Within r²SCAN, BaAg<sub>2</sub>ZrTe<sub>4</sub> (I-42m, tetragonal) is found to have a formation energy of -0.84 eV/atom.
Within VASP (PBE), the type-A NiSi<sub>2</sub>/Si interface with Pt first, 1/3 ML Sb in plane 0 and a doping concentration of 2 × 10²⁰ cm⁻³ is found to have an electron barrier of 0.176 eV, a Fermi level's depth in the slab's own bands of 0.00 eV and a log10 of the p-type contact resistivity of -8.41 Ω cm².
Within r²SCAN, Ba3Ir2Ga2 (C2/m) is found to have a density of 7.60 g/cm³, a cohesive energy of 4.16 eV/atom and a states at Fermi level of 0.66 per eV per atom.
CuInSe<sub>2</sub> with Cd impurities at 10^18 cm⁻³, obtained under growth conditions of T = 900 °C, anion share 1 and Cu share 1 was studied in VASP (PBEsol with hybrid band edges), where its log10 of the holes per cm³ equals 17.76, its log10 of the compensating charge per cm³ equals 20.78 and its supersaturation equals -0.925 eV.
Within our DFT code (r2SCAN), Ag(100)|MgO|NiO at −0.8% strain is found to have a work function of 3.82 eV, an ordering energy of 111 meV, a film's stress of 2.40 N/m and a work of separation of 0.592 J/m².
YPt<sub>3</sub>Ge (P4mm, tetragonal) was studied in r²SCAN, where its volume equals 18.7 Å³/atom.
ReGaSi (P4/nmm, tetragonal) was studied in r²SCAN, where its formation energy equals -0.33 eV/atom.
Within r²SCAN, IrB (Cmcm) is found to have a density of 16.32 g/cm³, a cohesive energy of 6.75 eV/atom and a states at Fermi level of 0.177 per eV per atom.
arsenopyrite-type FeSbS was studied in r2SCAN+rVV10, where its formation energy equals -0.29 eV/atom.
SrPdF<sub>4</sub> (I4/mcm, tetragonal) was studied in r²SCAN, where its density equals 4.95 g/cm³, its energy above competing phases equals -7 meV/atom and its cohesive energy equals 4.41 eV/atom. Experimentally, it has a density of 5 g/cm³ (KBrF4 type, X-ray).
Within HSE06, calcium magnesium nitride (P-3m1, trigonal) is found to have a calculated band gap of 3.26 eV. When it is measured, the band gap is 3.2 eV (trigonal P-3m1, powder, 300 K, diffuse reflectance).
Within learned potential, on a structure that it relaxed and DFT didn't, a (0001) slab of CaY<sub>2</sub>Cu<sub>3</sub>Si<sub>3</sub> (P-6m2, hexagonal) is found to have an adsorption energy of O by a learned potential, on a structure that it relaxed and DFT didn't of -1.63 eV.